{"formula": "hexagonal phosphorus pentoxide", "xc": "DFT-r2SCAN", "E_coh [eV atom⁻¹]": 5.05, "measured": "cohesive energy = 4.9512 eV per atom (hexagonal, 0 K)"}
{"formula": "C40 NbSi2", "sg": "P6222", "xc": "PET-OMat (a learned potential that was trained on PBE), at its own relaxed structure and not DFT's", "mean atomic volume [Å^3/atom]": 14.8, "measured": "volume = 14.60 Å³/atom (diffraction)"}
{"formula": "tetragonal WSi2", "sg": "I4/mmm", "xc": "DFT-HSE06", "mean atomic volume [Å^3/atom]": 13.4, "measured": "volume = 13.48 Å³/atom (diffraction)"}
{"formula": "Ca4LaO(BO3)3", "sg": "Cm", "xc": "r2SCANh", "calculated E_gap [eV]": 5.82}
{"formula": "A15 Ti3Ir", "sg": "Pm-3n", "xc": "PBE+D3", "mean atomic volume [Å^3/atom]": 15.1, "measured": "volume = 15.71 Å³/atom (diffraction)"}
{"formula": "Ta₄AlC₃ MAX phase", "xc": "DFT-HSE06", "E_form [eV atom⁻¹]": -0.70}
{"formula": "Li2Pt3B", "sg": "P4332", "xc": "BLYP", "length of lattice vector a [Å]": 6.942, "measured": "a = 6.755 Å (diffraction)"}
{"formula": "Cs2 Hg1 Se8 Sn3", "sg": "P2₁2₁2₁, no. 19", "xc": "HSEsol", "E_form [eV atom⁻¹]": -0.70}
{"formula": "NaInO2", "sg": "R-3m", "xc": "RPBE", "length of lattice vector a [Å]": 3.315, "cell length c [Å]": 16.901, "measured": "a = 3.235 Å (rhombohedral delafossite, hexagonal setting)"}
{"formula": "TlAgSe2", "sg": "P-31m", "xc": "MS2", "E_form [eV atom⁻¹]": 0.13}
{"formula": "Sr-åkermanite (strontium magnesium disilicate)", "xc": "r2SCAN+rVV10", "calculated Eg^dir [eV]": 5.50}
{"formula": "K2Mo3O10", "sg": "C2/c", "case": "on the r2SCAN+rVV10 structure", "xc": "DFT-r2SCAN", "remark": "of the electrons alone, at long wavelengths", "refractive index (RI)": 1.80, "optical birefringence": 0.0875}
{"formula": "Cs2 Cu1 Nb1 Se4", "sg": "Fddd, no. 70", "xc": "optB86b-vdW", "E_form [eV atom⁻¹]": -1.01}
{"formula": "NaMnF3", "sg": "Pnma", "xc": "revTPSS", "elastic tensor component C33 [GPa]": 88.0, "elastic tensor component C44 [GPa]": 19.1, "elastic tensor component C66 [GPa]": 25.1}
{"formula": "cubic BaZrO3", "sg": "Pm-3m", "xc": "vdW-DF-cx", "length of lattice vector a [Å]": 4.189, "measured": "a = 4.193 Å (polycrystal, X-ray diffraction)"}
{"formula": "Fe2VSn", "sg": "Fm-3m", "xc": "DFT-PBE", "mean atomic volume [Å^3/atom]": 13.6, "measured": "volume = 13.23 Å³/atom (diffraction)"}
{"formula": "Ag7AsS6", "sg": "P213", "xc": "LAK", "length of lattice vector a [Å]": 10.813, "measured": "a = 10.475 Å (diffraction)"}
{"formula": "L21 Rh₂MnSn", "xc": "OFR2", "remark": "in its own antiferromagnetic order", "net spin moment [μB per atom]": 0.00, "measured": "saturation moment per atom = 0.775 μB (Heusler, 5 K)"}
{"formula": "Na1 O4 V2", "sg": "C2/c, no. 15", "xc": "B3LYP", "length of lattice vector a [Å]": 11.926, "b lattice parameter [Å]": 5.847, "cell length c [Å]": 5.124, "β [deg]": 108.39}
{"formula": "witherite (BaCO3)", "sg": "Pnma", "xc": "r2SCAN0", "length of lattice vector a [Å]": 6.398, "b lattice parameter [Å]": 5.306, "cell length c [Å]": 8.905, "measured": "a = 6.434, b = 5.315, c = 8.904 Å (diffraction, on the paper's own axes)"}
{"formula": "A15 vanadium-gallium", "xc": "revPBE+D3", "vL [km/s]": 5.78, "transverse sound velocity [km/s]": 2.21, "θ_Debye [K]": 315, "measured": "Debye temperature = 310 K (0 K, calorimetric, argon-quenched from 1250 °C)"}
{"formula": "CsGdZnTe3", "sg": "Cmcm", "xc": "B3LYP", "E_form [eV atom⁻¹]": -1.34}
{"formula": "berndtite (tin disulfide)", "sg": "P-3m1, no. 164", "case": "on the r2SCAN+rVV10 structure", "xc": "B3LYP", "remark": "it relaxed far from the starting structure", "calculated Eg^dir [eV]": 3.08, "measured": "smallest direct gap = 2.88 eV (optical measurement)"}
{"formula": "Fe2 Lu1 O4", "sg": "R-3m, no. 166", "xc": "r2SCAN0", "calculated E_gap [eV]": 2.17, "measured": "band gap = 0.5 eV (optical spectroscopy)"}